Calculations on Sn2W (#180) with PET-OMAD-S (machine-learned potential) yield an elastic modulus C44 of 57.28 GPa, a Poisson's ratio (Voigt–Reuss–Hill average) of 0.297, an isotropic aggregate V_P of 4.417 km s⁻¹, a polycrystalline transverse sound velocity of 2.375 km s⁻¹ and a θ_D^el of 295.2 K. With r2SCAN, we obtain for Sn2Ir (#225) an elastic modulus C44 of 34.19 GPa, a Poisson's ratio (Voigt–Reuss–Hill average) of 0.370, an isotropic aggregate V_P of 4.013 km s⁻¹, a polycrystalline transverse sound velocity of 1.823 km s⁻¹ and a θ_D^el of 220.1 K. Calculations on MgGeNP (#156) with MACE-MPA-0 (machine-learned potential) yield an elastic modulus C44 of 30.12 GPa, a Poisson's ratio (Voigt–Reuss–Hill average) of 0.316, an isotropic aggregate V_P of 6.702 km s⁻¹, a polycrystalline transverse sound velocity of 3.476 km s⁻¹ and a θ_D^el of 452.7 K. Calculations on Al2YN3 (#164) with PET-MAD-S 1.6 (machine-learned potential) yield an elastic modulus C44 of 137.9 GPa, a Poisson's ratio (Voigt–Reuss–Hill average) of 0.232, an isotropic aggregate V_P of 8.854 km s⁻¹, a polycrystalline transverse sound velocity of 5.231 km s⁻¹ and a θ_D^el of 792.4 K. With PET-MAD-S 1.6 (machine-learned potential), we obtain for HgZn5S3Te3 (#156) an elastic modulus C44 of 20.68 GPa, a Poisson's ratio (Voigt–Reuss–Hill average) of 0.307, an isotropic aggregate V_P of 3.981 km s⁻¹, a polycrystalline transverse sound velocity of 2.101 km s⁻¹ and a θ_D^el of 238.9 K. Calculations on RuHfB (#189) with MACE-MPA-0 (machine-learned potential) yield an elastic modulus C44 of 121.5 GPa. Calculations on SnInLa4Si4 (#83) with SevenNet-0 (machine-learned potential) yield an elastic modulus C44 of 33.29 GPa. With MACE-MPA-0 (machine-learned potential), we obtain for Ni3Pt3FeTi (#115) an elastic modulus C44 of 118.8 GPa, a Poisson's ratio (Voigt–Reuss–Hill average) of 0.307, an isotropic aggregate V_P of 5.138 km s⁻¹, a polycrystalline transverse sound velocity of 2.710 km s⁻¹ and a θ_D^el of 379.3 K. Calculations on Sc2YN3 (#164) with MACE-MPA-0 (machine-learned potential) yield an elastic modulus C44 of 145.4 GPa, a Poisson's ratio (Voigt–Reuss–Hill average) of 0.191, an isotropic aggregate V_P of 8.871 km s⁻¹, a polycrystalline transverse sound velocity of 5.485 km s⁻¹ and a θ_D^el of 773.5 K. Calculations on SiC3 (#115) with PET-OMAD-S (machine-learned potential) yield an elastic modulus C44 of 283.1 GPa, a Poisson's ratio (Voigt–Reuss–Hill average) of 0.154, a calculated Vickers hardness (empirical relation) of 36.87 GPa, an isotropic aggregate V_P of 13.33 km s⁻¹, a polycrystalline transverse sound velocity of 8.526 km s⁻¹ and a θ_D^el of 1399 K. With PET-OMat-S (machine-learned potential), we obtain for Mg2Pd2Y3Li (#166) an elastic modulus C44 of 25.99 GPa. With EAM (force field), we obtain for NiCoFe2 (#156) an elastic modulus C44 of 39.10 GPa, a Poisson's ratio (Voigt–Reuss–Hill average) of 0.362, an isotropic aggregate V_P of 4.806 km s⁻¹, a polycrystalline transverse sound velocity of 2.232 km s⁻¹ and a θ_D^el of 333.1 K. With LDA, we obtain for WS2 (#194) an elastic modulus C44 of 20.23 GPa and a Poisson's ratio (Voigt–Reuss–Hill average) of 0.192. Calculations on wurtzite AlN (P63mc) with PET-MAD-S 1.6 (machine-learned potential) yield an elastic modulus C44 of 117.8 GPa, a Poisson's ratio (Voigt–Reuss–Hill average) of 0.230, a calculated Vickers hardness (empirical relation) of 19.16 GPa, an isotropic aggregate V_P of 10.52 km s⁻¹, a polycrystalline transverse sound velocity of 6.229 km s⁻¹ and a θ_D^el of 940.9 K. Experiment gives it a C44 of 123 GPa (hexagonal, single crystal, extracted by fitting measured SAW data, surface acoustic wave velocities), a Poisson's ratio of 0.245 (ceramic, hot pressed, nearly 100% dense), a Knoop hardness of 1230 kgf/mm² (100 g load), a longitudinal speed of sound of 11 km/s, a transverse speed of sound of 6280 m/s (ceramic) and a Debye temperature of 1150 K (298 K). With MACE-MPA-0 (machine-learned potential), we obtain for Mg2PCl (#160) an elastic modulus C44 of 6.52 GPa, a Poisson's ratio (Voigt–Reuss–Hill average) of 0.372, an isotropic aggregate V_P of 4.737 km s⁻¹, a polycrystalline transverse sound velocity of 2.138 km s⁻¹ and a θ_D^el of 244.2 K. Calculations on Cd6S2Se3Te (P3m1) with PBEsol yield an elastic modulus C44 of 12.64 GPa, a Poisson's ratio (Voigt–Reuss–Hill average) of 0.373, an isotropic aggregate V_P of 3.612 km s⁻¹, a polycrystalline transverse sound velocity of 1.624 km s⁻¹ and a θ_D^el of 179.6 K. Calculations on AlIn5P6 (#115) with GFN1-xTB (tight binding) yield an elastic modulus C44 of 34.76 GPa, a Poisson's ratio (Voigt–Reuss–Hill average) of 0.328, a calculated Vickers hardness (empirical relation) of 4.056 GPa, an isotropic aggregate V_P of 4.966 km s⁻¹, a polycrystalline transverse sound velocity of 2.513 km s⁻¹ and a θ_D^el of 284.6 K. With GFN1-xTB (tight binding), we obtain for Al6P5As (#156) an elastic modulus C44 of 31.47 GPa, a Poisson's ratio (Voigt–Reuss–Hill average) of 0.278, a calculated Vickers hardness (empirical relation) of 5.442 GPa, an isotropic aggregate V_P of 6.812 km s⁻¹, a polycrystalline transverse sound velocity of 3.779 km s⁻¹ and a θ_D^el of 450.9 K. Calculations on SnGeTe2 (P4/mmm) with PBE (remark: doubtful) yield an elastic modulus C44 of 21.07 GPa, a Poisson's ratio (Voigt–Reuss–Hill average) of 0.199, an isotropic aggregate V_P of 3.784 km s⁻¹, a polycrystalline transverse sound velocity of 2.318 km s⁻¹ and a θ_D^el of 243.5 K. With PET-OMat-S (machine-learned potential), we obtain for RhNaGe3 (#107) an elastic modulus C44 of 14.58 GPa, a Poisson's ratio (Voigt–Reuss–Hill average) of 0.406, an isotropic aggregate V_P of 3.932 km s⁻¹, a polycrystalline transverse sound velocity of 1.562 km s⁻¹ and a θ_D^el of 194.5 K. With SevenNet-0 (machine-learned potential), we obtain for SnZrHfO6 (#156) an elastic modulus C44 of 141.0 GPa, a Poisson's ratio (Voigt–Reuss–Hill average) of 0.321, an isotropic aggregate V_P of 6.408 km s⁻¹, a polycrystalline transverse sound velocity of 3.288 km s⁻¹ and a θ_D^el of 488.4 K. Calculations on Zn2CdMg3S6 (#156) with PET-OMat-S (machine-learned potential) yield an elastic modulus C44 of 18.69 GPa, a Poisson's ratio (Voigt–Reuss–Hill average) of 0.331, an isotropic aggregate V_P of 5.296 km s⁻¹, a polycrystalline transverse sound velocity of 2.664 km s⁻¹ and a θ_D^el of 314.5 K. Calculations on calcite-type AlBO3 with PET-OMat-S (machine-learned potential) yield an elastic modulus C44 of 93.09 GPa, a Poisson's ratio (Voigt–Reuss–Hill average) of 0.240, an isotropic aggregate V_P of 10.24 km s⁻¹, a polycrystalline transverse sound velocity of 5.992 km s⁻¹ and a θ_D^el of 983.4 K. Calculations on Mo with LDA yield an elastic modulus C44 of 108.7 GPa. In the lab, it shows a C44 of 111 GPa (single crystal, 298 K). With PBE+D3, we obtain for Al2NP (#160) (remark: doubtful: the k-mesh, or the interpolation on it, may be too coarse) an elastic modulus C44 of 54.40 GPa. With SevenNet-0 (machine-learned potential), we obtain for HgCd3S2Se2 (P3m1) an elastic modulus C44 of 11.54 GPa, a Poisson's ratio (Voigt–Reuss–Hill average) of 0.368, an isotropic aggregate V_P of 3.398 km s⁻¹, a polycrystalline transverse sound velocity of 1.551 km s⁻¹ and a θ_D^el of 170.8 K. With PET-MAD-S 1.6 (machine-learned potential), we obtain for BaNa4S2Br2 (#123) (remark: doubtful: the cell is unstable against strain in DFT) an elastic modulus C44 of 6.10 GPa, a Poisson's ratio (Voigt–Reuss–Hill average) of 0.336, an isotropic aggregate V_P of 3.444 km s⁻¹, a polycrystalline transverse sound velocity of 1.712 km s⁻¹ and a θ_D^el of 181.1 K. With MACE-MPA-0 (machine-learned potential), we obtain for GaLiO2 (#92) an elastic modulus C44 of 46.72 GPa, a Poisson's ratio (Voigt–Reuss–Hill average) of 0.285, an isotropic aggregate V_P of 6.076 km s⁻¹, a polycrystalline transverse sound velocity of 3.333 km s⁻¹ and a θ_D^el of 487.0 K. Experiment gives GaLiO2 (orthorhombic, class 2mm, Pna21) a transverse speed of sound of 3500 m/s (piezoelectrically stiffened shear mode v4D). Calculations on BaYbPI (R3m) with MACE-MPA-0+D3(BJ) (machine-learned potential) yield an elastic modulus C44 of 31.87 GPa. With PET-MAD-S 1.6+D3(BJ) (machine-learned potential), we obtain for GaP (#186) (with the lattice vectors of GaAs) an elastic modulus C44 of 39.19 GPa, a Poisson's ratio (Voigt–Reuss–Hill average) of 0.146, an isotropic aggregate V_P of 5.438 km s⁻¹, a polycrystalline transverse sound velocity of 3.502 km s⁻¹ and a θ_D^el of 405.7 K. Measurements on unstrained GaP (F-43m) find a Poisson's ratio of 0.244 (isotropic average of measured elastic constants), a longitudinal speed of sound of 6.32 km/s (298 K) and a transverse speed of sound of 3.75 km/s. Measurements on unstrained GaP (zincblende, F-43m) find a Debye temperature of 460 K (300 K). Calculations on GeFe2O4 (#121) with PET-OMat-S (machine-learned potential) (remark: not the ground state; doubtful: it relaxed to a cell whose proportions differ from the given one's by over 8%) yield an elastic modulus C44 of 29.60 GPa. Calculations on Sn3Mg5Cs2 (#139) with PET-OMAD-S (machine-learned potential) yield an elastic modulus C44 of 13.96 GPa.